Computed values

1. MgTl<sub>2</sub>SiTeSe<sub>3</sub> (Cm, #8): PET-OMat-S (machine-learned potential) volume 30.1 Å³ per atom
2. antimony(III) chloride (Ama2, #40): PBEsol+D3(BJ) volume 29.1 Å³ per atom
3. ZrTiO4 (I41md), at 6 GPa: PBEsol volume 11.2 Å³ per atom
4. Hf<sub>3</sub>Ta<sub>2</sub>C<sub>3</sub>N<sub>2</sub> (I4/mmm, #139): SevenNet-0 (machine-learned potential) volume 11.7 Å³ per atom
5. Co2C (Pnnm), -0.75% uniaxial strain along [100]: r2SCAN volume 8.9 Å³ per atom; vs measured: unstrained Co2C (Pnnm): volume = 9.38 Å³/atom (diffraction)
6. CoPtCuAl<sub>3</sub> (Cmmm, #65): PET-OMat-S (machine-learned potential) volume 13.2 Å³ per atom
7. NbSe2 (P63mc), -0.5% uniaxial strain along [11-20]: rev-vdW-DF2 volume 21.6 Å³ per atom; vs measured: unstrained NbSe2 (P-6m2): volume = 22.24 Å³/atom (diffraction)
8. MgV2O4 (I41/amd), at 2.5 GPa: PBEsol volume 10.2 Å³ per atom; vs measured: MgV2O4 (Fd-3m) at ambient pressure: volume = 10.66 Å³/atom (diffraction)
9. SbAlCl6 (C2/m), +0.5% biaxial strain in the (010) plane: rev-vdW-DF2 volume 29.3 Å³ per atom
10. TaCo<sub>5</sub> (P-62m, #189): PBEsol volume 11.2 Å³ per atom
11. Ni<sub>2</sub>CoAl<sub>5</sub> (Imm2, #44): HSE06 volume 12.6 Å³ per atom
12. indium monotelluride (Fm-3m, #225), uniaxial strain ∥ [110]: +1%: PBEsol volume 29.3 Å³ per atom; vs measured: unstrained InTe (Fm-3m): volume = 29.22 Å³/atom (diffraction)